Computed values

| compound | space group | method | result | lab value |
|---|---|---|---|---|
| bytízite (Cu$_3$SbSe$_3$) | - | vdW-DF2 | a 8.267 angstrom; b-axis lattice constant 10.894 angstrom; c-axis lattice parameter 7.580 angstrom | a = 7.987, b = 10.614, c = 6.837 Å (diffraction, on the paper's own axes) |
| YInO3 | P63cm | r2SCAN+D4 | a 6.274 angstrom; c-axis lattice parameter 12.248 angstrom | a = 6.273, c = 12.256 Å (powder X-ray diffraction) |
| hexagonal Na$_2$O$_2$ | P$\bar{6}$2m | vdW-DF2 | a 6.266 angstrom; c-axis lattice parameter 4.533 angstrom | a = 6.22, c = 4.47 Å |
| BaSn5 | P6/mmm | r2SCAN | a 5.414 angstrom; c-axis lattice parameter 7.216 angstrom | a = 5.37, c = 7.097 Å (hexagonal, single crystal, 300 K, single-crystal X-ray diffraction) |
| monoclinic KClO$_3$ | - | HSE06+D3 | a 4.611 angstrom; b-axis lattice constant 5.551 angstrom; c-axis lattice parameter 6.874 angstrom; lattice parameter β 107.82 ° | a = 4.657, b = 5.591, c = 7.099 Å (single crystal, single-crystal X-ray diffraction, on the paper's own axes) |
| β-MgMoO$_4$ | - | r2SCAN | a 10.302 angstrom; b-axis lattice constant 9.285 angstrom; c-axis lattice parameter 7.049 angstrom; lattice parameter β 107.15 ° | - |
| orthorhombic NaAsSe$_2$ | Pbca | r2SCANh | a 5.866 angstrom; b-axis lattice constant 24.452 angstrom; c-axis lattice parameter 11.976 angstrom | a = 5.83, b = 24.27, c = 11.82 Å (diffraction, on the paper's own axes) |
| rhombohedral Ni$_3$S$_2$ | - | B3LYP | a 5.787 angstrom; c-axis lattice parameter 7.208 angstrom | a = 5.746, c = 7.134 Å (heazelwoodite, rhombohedral) |
| La2O2(SO4) | C2/c | optB86b-vdW | a 14.362 angstrom; b-axis lattice constant 4.280 angstrom; c-axis lattice parameter 8.372 angstrom; lattice parameter β 107.07 ° | a = 14.349, b = 4.285, c = 8.386 Å (powder, neutron and X-ray diffraction, on the paper's own axes) |
| B2 YIr | Pm$\bar{3}$m | rVV10 | a 3.459 angstrom | a = 3.4 Å |
| c-Zr3N4 | I-43d | revPBE | a 6.819 angstrom | a = 6.74 Å (cubic (c-Zr3N4)) |
| L12 Cu$_3$Au | Pm$\bar{3}$m | OFR2 | a 3.715 angstrom | a = 3.747 Å (L1_2) |
| alpha-V2O5 | Pmmn | r2SCAN0 | a 3.529 angstrom; b-axis lattice constant 11.340 angstrom; c-axis lattice parameter 4.431 angstrom | a = 3.571, b = 11.544, c = 4.383 Å (diffraction, on the paper's own axes) |
| RbCaF3 | Pm-3m | vdW-DF-cx | a 4.460 angstrom | a = 4.455 Å |
| fcc Ni | - | AM05 | a 3.461 angstrom | a = 3.524 Å (fcc) |
| MnP-type RhGe | - | HSE06 | a 5.665 angstrom; b-axis lattice constant 3.239 angstrom; c-axis lattice parameter 6.462 angstrom | a = 5.704, b = 3.215, c = 6.504 Å (orthorhombic MnP-type, Pnma setting, single crystal X-ray diffraction, on the paper's own axes) |